Crystal & Symmetry & Case & Theory & Remark & Result & measured \\
\hline
ordered Sn0.1Si0.9 & Imm2 & - & DFT (PBEsol) & - & atomic volume 21.2 Å3/atom & - \\
ordered Si0.5Ge0.25Sn0.25 & Pmm2 & +2% uniaxial strain parallel to [001] & DFT (PBEsol) & - & theoretical energy gap 0.00 eV & - \\
rhombohedral Sb & - & (0001)-plane biaxial strain: +1.2% & PET-OMat-S (machine-learned potential) & without LO-TO splitting & highest-frequency Γ mode without LO–TO splitting 147 cm⁻¹ & unstrained Sb (rhombohedral beta-phase (grey arsenic type), R-3m): highest zone-centre phonon 149.2 cm⁻¹ (Raman spectroscopy) \\
ordered Sn0.25Ge0.375Si0.375 & P3m1 & at 8 GPa & GFN1-xTB (tight binding) & without LO-TO splitting & highest-frequency Γ mode without LO–TO splitting 513 cm⁻¹ & - \\
F12MnSb2 & - & 2D form, -0.75% in-plane uniaxial strain perpendicular to the shortest lattice vector & r2SCAN meta-GGA & - & net magnetic moment μ 0.33 μB/atom & - \\
BaO6PbSn2 & Amm2 & under biaxial strain of +1% in the (001) plane, other dimensions fixed & DFT (PBEsol) & - & nearest-neighbor distance averaged over all atoms 2.170 Å; minimum first-shell coordination distance d_min of O 2.048 Å; longest O bond length in the first coordination shell 2.091 Å & - \\
Cl4CsMnRb & I4mm & collinear AFM, moments changing sign from one (001) plane to the next & PBE0 & - & net magnetic moment μ 0.00 μB/atom & - \\
PtSn4 & Ccce & +1.5% uniaxial strain along [001] & DFT (PBEsol) & - & density of electronic states g(E) within roughly 0.2 eV on either side of the Fermi level 0.302 states/eV per atom & - \\
O8TiV3 & Cm & (001)-plane biaxial strain: -3.6% & DFT-LDA & - & net magnetic moment μ 0.25 μB/atom & - \\
HfO4Sn & Cmmm & - & GW (G₀W₀@PBE) & - & theoretical E_g^dir 3.682 eV & - \\
Mg2O4Si & P-3m1 & under biaxial strain of +3% in the (10-10) plane, other dimensions fixed & DFT (PBEsol) & - & E_strained − E_unstrained 17.45 meV atom⁻¹; mean in-plane stress σ_∥ (positive = tensile) 8.269 GPa & - \\
zincblende GaSb & - & (001)-plane biaxial strain: +2% & PET-MAD-S 1.6+D3(BJ) (machine-learned potential) & without LO-TO splitting & highest-frequency Γ mode without LO–TO splitting 220 cm⁻¹ & unstrained GaSb (zinc blende, F-43m): highest zone-centre phonon 225.6 cm⁻¹ (Raman scattering) \\
Cd2Hg2Se3Te & Pm & applied [100]–[001] shear of +4.5% & DFT (PBEsol) & - & theoretical energy gap 0.00 eV & - \\
ordered Mg0.5Zn0.5O & P-6m2 & (10-10)-plane biaxial strain: -2.25% & PBE+U & - & harmonic mean of the directional hole effective masses 1.075 mₑ; E_strained − E_unstrained 6.333 meV atom⁻¹; mean in-plane stress σ_∥ (positive = tensile) -3.939 GPa & - \\
CuTa & R-3m & - & vdW-DF2 & - & density of electronic states g(E) within roughly 0.2 eV on either side of the Fermi level 0.810 states/eV per atom; ⟨v_F⟩ 5.188 10⁵ m/s; energy relative to the P63/mmc phase -355.1 meV atom⁻¹ & - \\
Au2KO4Rb & Amm2 & under biaxial strain of -3% in the (001) plane, other dimensions fixed & DFT (PBEsol) & - & minimum first-shell coordination distance d_min of Rb 2.676 Å; longest Rb bond length in the first coordination shell 2.827 Å & - \\
Cl3Cs2I3Ir & R3m & - & DFT (PBE) & - & E_form -1.05 eV per atom & - \\
BrF3 & Cmc21 & +1% uniaxial strain along [001] & r2SCAN+D3(BJ) & doubtful & atomic volume 15.1 Å3/atom & unstrained BrF3 (Cmc21): volume 16.07 Å³/atom (diffraction) \\
cubic AlLaO3 & Pm-3m & (001)-plane biaxial strain: +2.4% & DFT (PBEsol) & - & wavenumber of the lowest-lying optical phonon at the Brillouin zone centre (negative if imaginary) 113.6 cm⁻¹ & - \\
NbO8Ti2W & Cm & - & r2SCAN meta-GGA & - & density of electronic states g(E) within roughly 0.4 eV on either side of the Fermi level 0.148 states/eV per atom & - \\
HfSSe & P3m1 & +1.5% biaxial strain in the (0001) plane, other dimensions held & PBE+D3(BJ) & without LO-TO splitting & highest-frequency Γ mode without LO–TO splitting 295 cm⁻¹ & - \\
NbSi4Ti3 & Pmmm & - & DFT (PBEsol) & - & E_form -0.57 eV per atom & - \\
O3PbZr & P4mm & (100)-plane biaxial strain: +1.2% & rVV10 & doubtful & harmonic mean of the directional hole effective masses 0.601 mₑ & - \\
monoclinic HfO2 & P21/c & - & PW91 & doubtful: it includes the strain energy of another functional's geometry & E_form -3.64 eV per atom & formation enthalpy -1145 kJ/mol (298 K, Barin thermochemical tables) \\